Computed values

Q: What does DFT (LDA) give for IrCo2 in P-3m1 (+2.4% uniaxial strain along [0001], other dimensions held) (remark: not the ground state)?
A: The density of states within about 0.2 eV of the Fermi energy is 1.422 states/eV per atom, the average Fermi velocity is 3.032 10⁵ m/s, the spin polarization around the Fermi energy is -11.13 %, the largest local spin magnetic moment μ_spin is 1.456 μB, the strain-induced change in total energy is 10.02 meV/atom and the stress along the uniaxial loading direction (positive for tension) is 11.40 GPa.

Task: estimate the DFT (LDA) result for Pb6PAs3 in R-3m (remark: doubtful: it includes the strain energy of another functional's geometry).
Answer: formation energy from the elements 0.2 eV atom⁻¹

Task: estimate the SevenNet-0+D3(BJ) (machine-learned potential) result for trigonal Ga4TeSe2S in P3m1.
Answer: lowest ω_opt(Γ) (< 0 if imaginary) 17.97 1/cm

Task: estimate the DFT (LDA) result for B6N5P in Cm (remark: doubtful: it includes the strain energy of another functional's geometry).
Answer: formation energy from the elements -1.1 eV atom⁻¹

Q: What does DFT-PBE give for a two-dimensional (2D) nanosheet of ordered W0.5Mo0.5S2 (+0.75% in-plane uniaxial strain perpendicular to the shortest lattice vector)?
A: The CBM depth below vacuum is 4.2 eV.

Task: estimate the DFT (LDA) result for tetragonal BaPbNb2O6 in I4/mmm.
Answer: density of states within about 0.4 eV of the Fermi energy 0.301 states/eV per atom

Task: estimate the DFT-PBE result for orthorhombic SrLaCoO4 in Cmcm.
Answer: net magnetization 0.2 μB per atom

In experiments on unstrained ZnSnO3 (R-3), the optical gap is 3.7 eV (at an unstated temperature, by optical absorption).
Task: estimate the HSEsol result for ZnSnO3 in P2/c (-2% biaxial strain in the (001) plane).
Answer: calculated direct band gap 0.907 eV

Q: What does MACE-MPA-0 (machine-learned potential) give for monoclinic InCu7O4 in P2/m (biaxially strained by +3% in the (100) plane, cell otherwise fixed)?
A: The strain-induced change in total energy is 10.35 meV/atom and the average in-plane stress (tensile positive) is 3.575 GPa.

Task: estimate the MACE-MPA-0 (machine-learned potential) result for GaPO4 in I-4.
Answer: energy relative to the C2221 phase -4.99 meV/atom

Task: estimate the DFT-PBEsol result for orthorhombic IrNiGeSi in Pmc21 (-1.5% uniaxial deformation along [010]).
Answer: cell length a 3.469 Å, cell length b 5.826 Å, c-axis length 5.403 Å, mass density 10.69 g/cm3, nearest-neighbor distance averaged over all atoms 2.351 Å and minimum first-shell distance around Ge 2.339 Å

Measurements on unstrained CsBr (Pm-3m) find a band gap of 7.3 eV.
Task: estimate the DFT (LDA) result for B2 CsBr (keeping the CsAu lattice).
Answer: calculated direct band gap 4.160 eV

Task: estimate the DFT (r2SCAN) result for monoclinic LuInTa2O8 in P2 (biaxially strained by +3% in the (001) plane, cell otherwise fixed).
Answer: nearest-neighbor distance averaged over all atoms 1.986 Å, minimum first-shell distance around O 1.901 Å and maximum distance from O to its first-shell neighbors 2.219 Å

Task: estimate the DFT-PBE result for orthorhombic W2MoO9 in Cmmm (+2.4% biaxial strain parallel to (001)).
Answer: cell volume per atom 16 A^3/atom

Task: estimate the DFT-PBEsol result for rhombohedral Na2NbPO6 in R32 (remark: doubtful).
Answer: direction-averaged hole mass m_h (harmonic mean) 1.846 m_0

Task: estimate the DFT (r2SCAN) result for C14 ZrOs2 (biaxially strained by +2.4% in the (0001) plane, cell otherwise fixed).
Answer: nearest-neighbor distance averaged over all atoms 2.751 Å, minimum first-shell distance around Zr 3.090 Å and maximum distance from Zr to its first-shell neighbors 3.279 Å